Simulation summary

compound, space group, system, theory, remark, result, experiment
BaMgBiH, "P4/nmm, No. 129", -, LDA, -, "theoretical direct gap Eg,dir 0.922 eV", -
Ca₂SnO₄, "Pbam, No. 55", -, PBEsol, -, "theoretical direct gap Eg,dir 2.887 eV", band gap = 5.05 eV
W₃Mo₂S₇Se₃, "Cm, No. 8", "isolated sheet, 1 layer thick", HSE06+D3(BJ), -, "theoretical direct gap Eg,dir 2.144 eV; hole conductivity effective mass (directional harmonic mean) 0.433 m_e", -
Rb2YScS4, P-3m1, "(11-20) surface, 9.8 Å film", HISS, -, "theoretical direct gap Eg,dir 3.406 eV", -
ullmannite-type IrSbSe(001) surface, -, film 6.2 angstroms in thickness, HSE06, -, "theoretical direct gap Eg,dir 0.933 eV", -
Sr₂CdTeO₆(010) surface, "C2/m, No. 12", film 8.6 angstroms in thickness, HSEsol, -, "theoretical direct gap Eg,dir 2.792 eV", "bulk Sr2CdTeO6 (P21/c): band gap = 3.8 eV (powder, diffuse reflectance)"
KScTi₂O₆(001) surface, "C2/c, No. 15", film 11.7 angstroms in thickness, HISS, -, "theoretical direct gap Eg,dir 5.858 eV", -
SrZnO2, Pnma, "(100) surface, 5.8 Å film", HSE03, "doubtful: the cells may differ in a second way, such as a distortion that only some of them made, so their differences needn't come from the stated change", "theoretical direct gap Eg,dir 2.752 eV", "SrZnO2 (Pnma): band gap = 3.95 eV (nanostructure, optical absorption edge)"
Ca₂NH(110) surface, "Fd3̄m, No. 227", film 8.8 angstroms in thickness, PBEsol, -, "theoretical direct gap Eg,dir 0.976 eV", -
NaSrAs, F-43m, "(110) surface, 10.1 Å film", HSE06, -, "theoretical direct gap Eg,dir 1.657 eV", -
LiBaBi, "P4/nmm, No. 129", -, WC, -, "theoretical direct gap Eg,dir 0.387 eV", -
Cs₃K₂AuAs₂(112̄0) surface, "R3̄m, No. 166", film 6.0 angstroms in thickness, HISS, doubtful: the result may have an error that comes from the set-up or the analysis, "theoretical direct gap Eg,dir 0.363 eV", -
MgAs2, -, "(001) film, about 8 Å thick, with Sb for the outermost As", HISS, -, "theoretical direct gap Eg,dir 1.872 eV", -
Ge2Si, C2, -, HSE06, -, "theoretical direct gap Eg,dir 1.345 eV", -
Sn2Ge3Se2Te3, R3m, -, PBEsol, -, "theoretical direct gap Eg,dir 0.267 eV", -
SrCaCr2O8, I-4m2, "(100) surface, 7.4 Å film", HSE06, -, "theoretical direct gap Eg,dir 4.266 eV", -
In3Te2, R-3m, "(11-20) surface, 4.3 Å film", HISS, doubtful, "theoretical direct gap Eg,dir 0.547 eV", -
Cs2Pt2NiSe4, Fmmm, -, HSE06, -, "theoretical direct gap Eg,dir 2.048 eV", -
Cu₂GeS₃(100) surface, "Imm2, No. 44", film 9.4 angstroms in thickness, HSE06, -, "theoretical direct gap Eg,dir 1.018 eV", "bulk Cu2GeS3 (Cc): band gap = 1.65 eV (powder, 295 K, quantum-efficiency edge)"
Cu₂SiS₃(010) surface, "Fdd2, No. 43", film 16.5 angstroms in thickness, SG4, doubtful: the result may owe much to the strain of another method's geometry, "theoretical direct gap Eg,dir 1.253 eV", bulk Cu2SiS3 (Cc): band gap = 2.56 eV (powder)
BaCaSn(001) surface, "Pnma, No. 62", film 14.3 angstroms in thickness, HSE03, -, "theoretical direct gap Eg,dir 0.585 eV", -
BaAu₂SnS₄(010) surface, "I222, No. 23", film 11.5 angstroms in thickness, r2SCAN, -, "theoretical direct gap Eg,dir 1.860 eV", -
Cd₂Hg₂ZnSe₅(100) surface, "I4̄m2, No. 119", film 4.2 angstroms in thickness, r2SCAN, -, "theoretical direct gap Eg,dir 1.673 eV", -
Ag2Ga2SSe3, C2, -, GAM, -, "theoretical direct gap Eg,dir 0.919 eV", -
W3MoS4Te4, Cm, "sheet, 1 layer", optB88-vdW, -, "theoretical direct gap Eg,dir 1.210 eV", -
RbKNaSb(110) surface, "F4̄3m, No. 216", film 11.5 angstroms in thickness, TASK, -, "theoretical direct gap Eg,dir 1.650 eV", -
CsPbCl2Br, P4/mbm, -, N12-SX, -, "theoretical direct gap Eg,dir 2.910 eV", "CsPbCl2Br (alloy, Pnma): band gap = 2.88 eV"
Ba3Sc2Bi4, C2/m, "(010) surface, 4.9 Å film", HISS, -, "theoretical direct gap Eg,dir 1.380 eV", -
ScAlTa2O8, Cmmm, -, HSE06, -, "theoretical direct gap Eg,dir 4.006 eV", -
In₄GaAs₅(100) surface, "I4̄m2, No. 119", film 8.5 angstroms in thickness, HSE06, -, "theoretical direct gap Eg,dir 1.445 eV", "Ga0.2In0.8As (alloy, F-43m): band gap = 0.51 eV (film, 300 K, direct, epitaxial single crystal on (100) GaAs, n = 1e17 to 1e18 cm-3, electroreflectance)"
B-Ta2O5, C2/c, "(001) surface, 8.1 Å film", r2SCAN-L, -, "theoretical direct gap Eg,dir 3.230 eV", "bulk Ta2O5 (Amm2): band gap = 4.0 eV (powder, diffuse reflectance)"
CsAuTe₂Se(001) surface, "C2/c, No. 15", film 11.4 angstroms in thickness, HSE06, -, "theoretical direct gap Eg,dir 1.687 eV", -